First-principles data

Crystal; Space group; System; Functional; Remark; Result; observed
Zr2RuIn; P4/mmm; on the lattice of Zr2FeIn; PBEsol+SOC; -; average DOS within approximately ±0.2 eV of the Fermi level 0.792 states/eV per atom; -
Mn2N; P6_3/mmc; at 4 GPa; PET-OMat-S (machine-learned potential); -; frequency of the lowest Γ-point optical mode (negative values denote imaginary frequencies) 170.2 1/cm; -
Zr2VC3; I4/mmm; -; PBEsol+DMFT; -; "maximum PM-phase persistent d-shell moment 0.199 μ_B; instantaneous d-shell moment (maximum over sites) 1.753 μ_B; QP mass enhancement 1.142"; -
CdZnSnSe4; I-4; -; PBEsol+D3(BJ); -; electron effective mass m* 0.10 mₑ; -
LiMoOsGa; F-43m; -; DFT-PBEsol; without LO-TO splitting; maximum zone-center phonon frequency (no LO-TO splitting) 449 1/cm; -
K2CaCl4; C2/m; +2% biaxial strain in the (010) plane; HSEsol; -; calculated minimum direct band gap 6.281 eV; -
Ti2ZrMoN4; P-6m2; -; DFT-HSE06; -; calculated band gap 0.00 eV; -
MnFeAgAl3; I4/mmm; -; DFT-PBEsol; -; bulk modulus 140 GPa; -
Ta6Cd3Ag; Amm2; -; DFT-r2SCAN; -; frequency of the lowest Γ-point optical mode (negative values denote imaginary frequencies) 46.13 1/cm; -
La2AsBi; R-3m; -; MACE-MPA-0 (machine-learned potential); -; V/N 33.1 A^3/atom; -
TaCo; Pm-3m; -; DFT (LDA); not the ground state; calculated band gap 0.00 eV; -
SrCaPtZn; F-43m; -; HISS+SOC; -; V/N 24.9 A^3/atom; -
Sc6AlN7; R-3; -; PET-OMat-S (machine-learned potential); without LO-TO splitting; maximum zone-center phonon frequency (no LO-TO splitting) 605 1/cm; -
RbLiMgS2; I-4m2; -; DFT-HSE06; -; calculated minimum direct band gap 4.542 eV; -
LaCuSi3; I4mm; -; DFT-PBEsol; -; V/N 17.3 A^3/atom; -
TaTe4; P4/mcc; -; DFT-PBEsol; -; "polycrystalline shear modulus in the Voigt-Reuss-Hill approximation 20.85 GPa; VRH-averaged elastic modulus E 53.09 GPa; elastic tensor component C11 85.95 GPa; elastic tensor component C12 20.53 GPa; elastic tensor component C13 12.37 GPa; elastic tensor component C33 88.52 GPa"; -
Au2AgZn4; R-3m; -; PET-MAD-S 1.6 (machine-learned potential); without LO-TO splitting; maximum zone-center phonon frequency (no LO-TO splitting) 183 1/cm; -
Mg2Cd3Se5; I-4m2; +1% biaxial strain in the (001) plane; r2SCAN+rVV10; -; calculated minimum direct band gap 1.790 eV; -
scheelite-type BaWO4; I4_1/a; +3.6% shear strain between [110] and [001]; DFT-HSE06; -; calculated band gap 6.41 eV; -
BaCdIn3; I-4m2; -; MACE-MPA-0 (machine-learned potential); -; bulk modulus 33 GPa; -
LaSb2O4Br; P4/mmm; -; DFT-PBEsol; -; "frequency of the lowest Γ-point optical mode (negative values denote imaginary frequencies) 48.69 1/cm; ε_∞ (isotropic average) 7.033; orientationally averaged refractive index in the long-wavelength limit 2.652"; -
CuBi2CrO6; C2/m; -; DFT-PBEsol; doubtful; ΔE_f -1.28 eV per atom; -
BaIrGe; P4/nmm; -1.5% biaxial strain in the (001) plane; DFT-PBEsol; -; strain component in the direction normal to (001) 2.875 %; -
HP-Bi2O3; -; -; r2SCAN+rVV10+SOC; -; calculated minimum direct band gap 1.956 eV; Bi2O3 (β, tetragonal, P-421c): band gap 2.58 eV
In2Al3P4As; R3m; -; DFT-r2SCAN; -; V/N 23.0 A^3/atom; -
PbSiS2Se2; C2; -; DFT-PBEsol; -; V/N 27.0 A^3/atom; -
chalcopyrite CuGaS2; -; +1.5% biaxial strain in the (001) plane; DFT-r2SCAN; without LO-TO splitting; maximum zone-center phonon frequency (no LO-TO splitting) 353 1/cm; unstrained CuGaS2 (chalcopyrite, I-42d): highest zone-centre phonon 372 cm⁻¹ (Raman spectroscopy)
ZnIn4Sb4S; R3m; -; DFT-PBEsol; -; V/N 31.8 A^3/atom; -
Na2YBiTe4; P2/m; -2% biaxial strain in the (100) plane; DFT-PBEsol; -; calculated band gap 1.37 eV; -
ZrTaSnSe6; P3m1; -; rVV10; -; frequency of the lowest Γ-point optical mode (negative values denote imaginary frequencies) 19.72 1/cm; -
Li3PO4; P-43m; -; DD-r2SCANH; -; calculated band gap 10.44 eV; Li3PO4 (Pnma): optical gap 8.37 eV (single crystal, 78 K, optical absorption edge at K = 100 cm-1)
TaW3Mo3Al; R3; -; PET-OMAD-S (machine-learned potential); -; V/N 15.7 A^3/atom; -